Calculated properties

With DFT-r2SCAN, we obtain for Cu3 Ga4 Pd1 Y2 (P-4m2, no. 115) a lattice constant a of 4.060 Å, a lattice constant c of 10.38 Å, a density of 7.316 g/cm³ and a mean distance to the nearest neighbour of 2.557 Å.
With r²SCAN+D3(BJ), we obtain for C14H14N4O6 (P-1, no. 2) (at 3 GPa) a lattice constant a of 3.390 Å, a lattice constant b of 7.252 Å, a lattice constant c of 12.18 Å, a density of 1.882 g/cm³, a mean distance to the nearest neighbour of 1.131 Å and a shortest distance from H to its first shell of neighbours of 1.017 Å. In experiments on C14H14N4O6 (P-1), a = 3.671, b = 7.603, c = 12.478 Å (single crystal, 100 K, single-crystal X-ray diffraction, on the paper's own axes).
Calculations on Cu1 Ge2 Mg4 Pd1 (P-6m2, no. 187) with DFT-r2SCAN yield a lattice constant a of 4.333 Å, a lattice constant c of 8.698 Å, a density of 4.844 g/cm³, a mean distance to the nearest neighbour of 2.685 Å, a shortest distance from Pd to its first shell of neighbours of 2.501 Å and a longest distance from Pd to its first shell of neighbours of 2.501 Å.
With HSE06+D3, we obtain for H2 O6 P2 Zr1 (P-3m1, no. 164) (-0.8% biaxial strain in the (0001) plane) a lattice constant a of 5.400 Å, a lattice constant c of 5.588 Å, a density of 2.956 g/cm³, a mean distance to the nearest neighbour of 1.518 Å, a shortest distance from P to its first shell of neighbours of 1.391 Å and a longest distance from P to its first shell of neighbours of 1.512 Å. When unstrained H2 O6 P2 Zr1 (P-3m1) is measured, a = 5.418, c = 5.579 Å (diffraction).
With DFT-r2SCAN, we obtain for ScGe2 (Cmcm) a lattice constant a of 3.860 Å, a lattice constant b of 15.08 Å, a lattice constant c of 3.789 Å, a density of 5.727 g/cm³, a mean distance to the nearest neighbour of 2.678 Å and a shortest distance from Sc to its first shell of neighbours of 2.797 Å.
Calculations on LuScSe2 (P-3m1) with DFT-PBEsol yield a lattice constant a of 3.798 Å, a lattice constant c of 26.37 Å, a density of 7.618 g/cm³ and a mean distance to the nearest neighbour of 2.709 Å.
With DFT-r2SCAN, we obtain for Be1 Cd5 S4 Te2 (P3m1, no. 156) a lattice constant a of 4.204 Å, a lattice constant c of 20.77 Å, a density of 4.985 g/cm³ and a mean distance to the nearest neighbour of 2.505 Å.
Calculations on F14 In2 Lu1 Sc3 (Imm2, no. 44) with DFT-r2SCAN yield a lattice constant a of 6.649 Å, a lattice constant b of 8.251 Å, a lattice constant c of 10.85 Å, a density of 4.494 g/cm³ and a mean distance to the nearest neighbour of 2.155 Å.
With DFT-PBEsol, we obtain for Co2 Ru1 Ta1 (I4/mmm, no. 139) a lattice constant a of 3.692 Å, a lattice constant c of 7.364 Å, a density of 13.23 g/cm³ and a mean distance to the nearest neighbour of 2.607 Å.
With DFT-r2SCAN, we obtain for S1 Se1 Ti1 (P-4m2, no. 115) a lattice constant a of 7.105 Å, a lattice constant c of 10.04 Å, a density of 4.164 g/cm³ and a mean distance to the nearest neighbour of 2.448 Å.
With DFT-r2SCAN, we obtain for Ga2 Mn1 O8 Sb1 (Cmmm, no. 65) (at 20 GPa) a lattice constant a of 6.155 Å, a lattice constant b of 6.245 Å, a lattice constant c of 5.883 Å, a density of 6.523 g/cm³, a mean distance to the nearest neighbour of 1.857 Å and a shortest distance from O to its first shell of neighbours of 1.796 Å.
With DFT-HSE06, we obtain for F6 Ga1 K2 Li1 (Fm-3m, no. 225) (at 5 GPa) a lattice constant a of 7.797 Å, a density of 3.767 g/cm³, a mean distance to the nearest neighbour of 2.076 Å, a shortest distance from Li to its first shell of neighbours of 2.008 Å, a longest distance from Li to its first shell of neighbours of 2.008 Å and a change in volume of -7.631 %. Experimentally, F6 Ga1 K2 Li1 (Fm-3m) at ambient pressure has a = 7.97 Å (powder X-ray diffraction).
Calculations on Ca1 Cu2 O3 (Pmmn, no. 59) with DFT-r2SCAN yield a lattice constant a of 4.074 Å, a lattice constant b of 10.12 Å, a lattice constant c of 3.548 Å, a density of 4.885 g/cm³, a mean distance to the nearest neighbour of 1.926 Å and a shortest distance from Cu to its first shell of neighbours of 1.855 Å. In experiments on it, a = 9.949 Å (orthorhombic buckled two-leg ladder, 10 K, Pmmn setting, neutron powder diffraction, on the paper's own axes).
Calculations on Hf2Co3Ge (P63/mmc) with DFT-PBEsol yield a lattice constant a of 4.966 Å, a lattice constant c of 7.613 Å, a density of 12.39 g/cm³ and a mean distance to the nearest neighbour of 2.522 Å.
With DFT-PBEsol, we obtain for Mn1 Pd4 Sc5 (P4/mmm, no. 123) (no spin) a lattice constant a of 3.209 Å, a lattice constant c of 16.41 Å, a density of 6.930 g/cm³ and a mean distance to the nearest neighbour of 2.773 Å.
Calculations on Cd4 Eu1 Ni1 (Cmcm, no. 63) with PBE+U yield a lattice constant a of 4.401 Å, a lattice constant b of 16.71 Å and a lattice constant c of 7.631 Å.
With DFT-r2SCAN, we obtain for Cr3C2 (trichromium dicarbide) (P4/mbm, no. 127) (+0.5% biaxial strain in the (110) plane) a lattice constant a of 5.210 Å, a lattice constant c of 3.112 Å, a density of 7.077 g/cm³, a mean distance to the nearest neighbour of 1.940 Å, a shortest distance from Cr to its first shell of neighbours of 2.110 Å and a longest distance from Cr to its first shell of neighbours of 2.211 Å. In the lab, unstrained Cr3C2 (orthorhombic, Pnma) shows a density of 6.66 g/cm³ (theoretical (fully dense)).
Calculations on Fe1 Pd3 (Pmmn, no. 59) (spins parallel) with DFT-PBEsol yield a lattice constant a of 4.374 Å, a lattice constant b of 5.439 Å, a lattice constant c of 4.699 Å, a density of 11.14 g/cm³ and a mean distance to the nearest neighbour of 2.685 Å.
Calculations on LiCrS2 (C2/m) (at 1.5 GPa) with DFT-PBEsol yield a lattice constant a of 5.789 Å, a lattice constant b of 3.429 Å, a lattice constant c of 5.930 Å, a density of 3.472 g/cm³, a mean distance to the nearest neighbour of 2.409 Å and a shortest distance from Li to its first shell of neighbours of 2.524 Å. In experiments on LiCrS2 (ordered NiAs type, P-3m1) at ambient pressure, the density is 3.26 g/cm³ (X-ray density, X-ray diffraction).
With DFT-HSE06, we obtain for Ge3 Pb1 S1 Se3 (Cm, no. 8) a lattice constant a of 14.41 Å, a lattice constant b of 3.979 Å, a lattice constant c of 6.931 Å, a density of 5.878 g/cm³, a mean distance to the nearest neighbour of 2.633 Å and a β of the conventional cell of 99.32 °.
Calculations on FeB-type zirconium monogermanide (-2.25% biaxial strain in the (001) plane) with DFT-r2SCAN yield a lattice constant a of 6.940 Å, a lattice constant b of 3.826 Å, a lattice constant c of 5.480 Å, a density of 7.479 g/cm³, a mean distance to the nearest neighbour of 2.663 Å and a shortest distance from Ge to its first shell of neighbours of 2.605 Å.
Calculations on Ni3 Sb4 (C2/m, no. 12) (at 2.5 GPa) with DFT-r2SCAN yield a lattice constant a of 12.21 Å, a lattice constant b of 3.992 Å, a lattice constant c of 5.413 Å, a density of 8.641 g/cm³, a mean distance to the nearest neighbour of 2.573 Å and a shortest distance from Sb to its first shell of neighbours of 2.533 Å.
Calculations on C10H10Cl2CdN6O2 (P-1, no. 2) with rVV10 yield a lattice constant a of 3.753 Å, a lattice constant b of 6.401 Å, a lattice constant c of 14.21 Å, a density of 2.145 g/cm³ and a mean distance to the nearest neighbour of 1.287 Å.
With DFT-PBEsol, we obtain for Ag1 Ca1 Pt4 (F-43m, no. 216) a lattice constant a of 7.484 Å, a density of 14.71 g/cm³ and a mean distance to the nearest neighbour of 2.796 Å.